SnSb2Te4, two-dimensional crystal by DFT-PBEsol -> IP 5.01 eV
Ag6ZnMg [P4/mmm, #123] by DFT-PBE (remark: doubtful: the k-mesh, or the interpolation on it, may be too coarse) -> density of states within about 0.2 eV of the Fermi energy 0.273 states/eV per atom
Ruddlesden-Popper Sr2SnO4 [I4/mmm, #139], -1.2% biaxial strain in the (100) plane by r2SCAN+D3(BJ) -> calculated minimum direct band gap 4.145 eV; vs experiment: unstrained Sr2SnO4 (Cmce): optical gap 4.6 eV (roughly, at an unstated temperature, by optical absorption)
LiOH [P4/nmm, #129], +2% biaxial strain in the (001) plane, other dimensions held by PET-OMat-S+D3(BJ) (machine-learned potential) -> strain energy 2.180 meV per atom, half-trace of the in-plane stress tensor (compression negative) 1.853 GPa
VMoN2 [R-3m, #166] by optB88-vdW -> heat of formation -0.96 eV/atom
NaMgAs [P4/nmm] by r2SCAN+rVV10 -> calculated minimum direct band gap 1.707 eV
In2AlP3 [P3m1, #156] by PET-MAD-S 1.6+D3(BJ) (machine-learned potential) -> V/N 23.6 A^3/atom
CuAu-I ordered InGaAs2 by DFT-PBE (remark: doubtful) -> elastic modulus C44 39.13 GPa, Poisson's ratio (Voigt–Reuss–Hill average) 0.275, theoretical Vickers hardness (H_v, empirical model) 4.270 GPa, polycrystalline longitudinal elastic wave velocity v_l 4.202 km s⁻¹, transverse elastic wave velocity in the polycrystal 2.341 km s⁻¹, Debye temperature derived from elastic moduli 259.0 K